Computed values

PBEsol predicts that the Pb₂SnS₂Te (112̄0) surface (space group P3̄m1) (thickness t = 6.4 Å) has a calculated bandgap energy of 0.00 eV.

HISS gives AgCu₂AuSn₂ (space group Cmcm) a calculated bandgap energy of 0.00 eV.

PBEsol predicts that Ba2ZnAsSb (space group P21/m) has a calculated bandgap energy of 0.22 eV.

B1WC gives ordered In₀.₁₂₅Ga₀.₃₇₅Al₀.₅Sb₀.₈₇₅As₀.₁₂₅ (space group P1) a calculated bandgap energy of 0.82 eV.

AM05 gives Mg5Bi (space group P-62m) a calculated bandgap energy of 0.00 eV.

HISS gives Mg3RhCu2 (space group P4/mmm) a calculated bandgap energy of 0.00 eV.

HSE06 predicts that the (001) surface of NaAg2Cl3 (space group I4/mmm) (16.4 Å film) has a calculated bandgap energy of 2.87 eV.

TM gives the BPSe₄ (100) surface (space group I4̄) (thickness t = 11.2 Å) a calculated bandgap energy of 1.34 eV.

WC predicts that the CeTiGe (001) surface (space group I4/mmm) (thickness t = 7.9 Å) has a calculated bandgap energy of 0.00 eV. In experiments on bulk CeTiGe (tetragonal, P4/nmm), the band gap is 0 eV (a metal, no gap).

HISS+SOC predicts that the HgTl₄S₂ (100) surface (space group P1̄) (thickness t = 7.8 Å) has a calculated bandgap energy of 1.49 eV.

HSE06 gives In4GaP2Sb3 (space group C2) a calculated bandgap energy of 0.31 eV.

SCAN gives the IrSb₂ (001) surface (space group P2₁/c) (thickness t = 6.1 Å) a calculated bandgap energy of 0.00 eV. When bulk IrSb2 (P21/c) is measured, the band gap is 0.98 eV (polycrystal, from high-temperature transport measurements).

r2SCAN predicts that Cs₂PaF₇ (space group C2/c) has a calculated bandgap energy of 4.61 eV.

HSE06 gives CaIrGaAl (space group C2/m) a calculated bandgap energy of 0.00 eV.

HISS+SOC predicts that La₂Ir₂Al₃ (space group C2/m) has a calculated bandgap energy of 0.00 eV.

HSE06 gives the alpha-TiPd (100) surface (thickness t = 11.3 Å) a calculated bandgap energy of 0.00 eV.

HSE06 predicts that Li₂PbGeS₃Se (space group Cm) has a calculated bandgap energy of 2.76 eV.

HSE06 gives CaCu₂In (space group Pmma) a calculated bandgap energy of 0.00 eV.

HSE03 predicts that the PrAlH₆ (112̄0) surface (space group R3̄m) (thickness t = 6.3 Å) has a calculated bandgap energy of 3.07 eV.

HSEsol predicts that MnP-type FeAs (space group Pnma) (remark: not the ground state) has a calculated bandgap energy of 0.00 eV. In the lab, it shows a band gap of 0 eV (metallic, no gap).

HSE06 gives the (11-20) surface of In5P3As2 (space group R-3m) (3.9 Å film) (remark: doubtful) a calculated bandgap energy of 0.26 eV. As measured, In5P3As2 (alloy, F-43m) has a band gap of 0.93 eV (film, 4 K, photoluminescence).

PBEsol gives PtNiCuRu (space group Imm2) a calculated bandgap energy of 0.00 eV.

HSE06 gives the BaCuMnSe₃ (110) surface (space group Cmcm) (thickness t = 3.8 Å) a calculated bandgap energy of 0.42 eV.

r2SCAN predicts that Ag₂TcBr₆ (space group R3̄) has a calculated bandgap energy of 0.00 eV.

HSE06 predicts that the Pt₂Au (0001) surface (space group P3̄m1) (thickness t = 20.9 Å) has a calculated bandgap energy of 0.00 eV.

PBEsol predicts that a thin (112̄0)-oriented layer of IrCu₃Al₆ (roughly 8 Å in thickness, outermost Al sites occupied by Ga) has a calculated bandgap energy of 0.00 eV.

HSE06 gives a (0001) film of Mg4IrCu2 (about 14 Å thick (on the ordered crystal's own axes), with In for the outermost Mg) a calculated bandgap energy of 0.00 eV.

DD-r2SCANH predicts that ordered Sn₀.₇₅Si₀.₂₅O₂ (space group Immm) has a calculated bandgap energy of 4.39 eV.

HSE06 predicts that AgIn₂Sn₂ (space group I4mm) has a calculated bandgap energy of 0.00 eV.

HSEsol predicts that the orthorhombic perovskite BiInO₃ (100) surface (space group Pna2₁) (thickness t = 11.9 Å) has a calculated bandgap energy of 3.62 eV.

PBEsol gives the Zr₄ZnSb (101) surface (space group P4/mcc) (thickness t = 8.6 Å) a calculated bandgap energy of 0.00 eV.

HSE06+D3(BJ) gives GaGeS (space group C2/m) a calculated bandgap energy of 0.58 eV.